According to r2SCAN+D3(BJ), monoclinic TaSn2S3Te3 (space group Cm) has a crystallographic density Dx of 5.967 g/cm³, an average nearest-neighbor distance of 2.638 angstrom, an a-axis lattice constant of 14.38 angstrom, a length of lattice vector b of 3.693 angstrom, a lattice constant c of 9.841 angstrom and a conventional-cell β of 107.1 °.
According to r2SCAN meta-GGA, neutral iron on the hafnium site in rhombohedral Hf2MoFe3 (space group R-3m) (relative to the pure elements, supercell of 24 atoms) (remark: not the ground state) has a formation energy E_f of 1.41 eV.
At the r2SCAN+SOC level, the (001) surface plane of orthorhombic ZrPdIn2 (space group Cmcm) (6.9 Å thick film) shows a calculated Eg of 0.00 eV.
At the HSEsol level, the (110) surface plane of cubic GdCu (space group Pm-3m) (9.7 Å thick film) shows a density of electronic states g(E) within roughly 0.2 eV on either side of the Fermi level of 0.635 states/eV per atom, a spin polarization near the Fermi level of 7.66 % and a largest atomic spin magnetic moment of 7.237 Bohr magnetons.
At the HISS level, the (010) surface plane of monoclinic PbSnSSe (space group Cm) (4.2 Å thick film) shows an ionization potential of 5.83 eV.
According to r2SCAN meta-GGA, hexagonal Mg15Mn (space group P-6m2) has a density of electronic states g(E) within roughly 0.4 eV on either side of the Fermi level of 0.400 states/eV per atom, a spin polarization near the Fermi level of -11.71 % and a largest atomic spin magnetic moment of 4.407 Bohr magnetons.
At the r2SCAN meta-GGA level, monoclinic KH3Cu2P2O8F2 (space group C2/m) shows an a-axis lattice constant of 9.084 angstrom, a length of lattice vector b of 6.351 angstrom and a lattice constant c of 7.826 angstrom.
At the DFT (PBEsol) level, the (100) surface plane of tetragonal Zr2Ge (space group P4/nmm) (9.8 Å thick film) shows a density of electronic states g(E) within roughly 0.2 eV on either side of the Fermi level of 1.122 states/eV per atom.
According to MACE-MPA-0 (machine-learned potential), monoclinic MnPtSe4 (space group P2/m) (remark: doubtful: it includes the strain energy of another functional's geometry) has an enthalpy of formation of -0.41 eV/atom.
According to r2SCAN meta-GGA, the (001) surface of Nb2MoGe6 (space group C222) (6.7 Å film) has a density of electronic states g(E) within roughly 0.2 eV on either side of the Fermi level of 0.825 states/eV per atom.
According to HSE06 hybrid DFT, CaAuZn3 (space group Cmcm) (remark: doubtful: it includes the strain energy of another functional's geometry) has an enthalpy of formation of -0.35 eV/atom.
At the r2SCAN+D3(BJ)-ATM level, a neutral silicon monovacancy in orthorhombic Zr3TaSi2 (space group Fmm2) (36-atom simulation cell) shows a density of electronic states g(E) within roughly 0.4 eV on either side of the Fermi level of 0.495 states/eV per atom.
According to DFT (PBEsol), the (010) surface plane of orthorhombic NbV2C (space group Cmcm) (4.4 Å thick film) has a vacuum work function of 3.94 eV.
At the HSE06 hybrid DFT level, orthorhombic Ru2Zn11In (space group Pmma) (dopant pair: middle) shows a density of electronic states g(E) within roughly 0.4 eV on either side of the Fermi level of 0.296 states/eV per atom.
At the HSE06 hybrid DFT level, Be substituting for Cu in L12 AuCu3 (space group Pm-3m) (1 in 24) (remark: doubtful) shows a density of electronic states g(E) within roughly 0.4 eV on either side of the Fermi level of 0.239 states/eV per atom.
According to HISS, V5S8 (space group C2/m) has a calculated largest eigenvalue gap in the neighborhood of the Fermi level of 0.394 eV, a calculated electronic gap between occupied and empty levels of 0.394 eV and a largest atomic spin magnetic moment of 2.333 Bohr magnetons. In experiments on V5S8 (C2/m), the ordered moment is 1.5 μB (for V, neutron diffraction).
At the HSE06 hybrid DFT level, the (001) surface of Hf5Ru6Sn (space group Immm) (13.6 Å film) shows a density of electronic states g(E) within roughly 0.2 eV on either side of the Fermi level of 0.336 states/eV per atom.
At the EAM (force field) level, PdFe3CuNi2 (space group P1) shows a V/N of 12.0 Å^3/atom.
At the MACE-MPA-0 (machine-learned potential) level, monoclinic Al6PAs5 (space group C2) shows an isotropic shear modulus μ (Hill approximation) of 36.94 GPa, a Young's modulus (Voigt–Reuss–Hill average) of 97.10 GPa, a Poisson's ratio from the Hill-averaged bulk and shear moduli of 0.314, an empirically estimated Vickers hardness of 5.579 GPa, a vL (polycrystal) of 6.306 km s⁻¹ and a vt (polycrystal) of 3.283 km s⁻¹.
At the HSE06 hybrid DFT level, rhombohedral ScAlCl6 (space group R3) shows a calculated smallest direct gap of 5.372 eV.
According to HISS, the (10-10) surface of Y3MnAl3Ge2 (space group P-62m) (6.0 Å film) (remark: not the ground state) has a calculated Eg of 0.00 eV.
At the HSE06 hybrid DFT level, the (101) surface plane of tetragonal Nb5WMn4 (space group P4/mmm) (12.0 Å thick film) shows a density of electronic states g(E) within roughly 0.2 eV on either side of the Fermi level of 0.385 states/eV per atom, a spin polarization near the Fermi level of -2.97 % and a largest atomic spin magnetic moment of 4.224 Bohr magnetons.
According to HSE06+D3(BJ), bromine on the sulfur site (site 4 of 4) in trigonal TaPt3S4Se4 (space group P3m1) (1 in every 12 substituted) has a ΔE_sub of -0.03 eV.
According to HSE06 hybrid DFT, triclinic Ga7N3Sb2As2 (space group P1) has an enthalpy of formation of -0.16 eV/atom.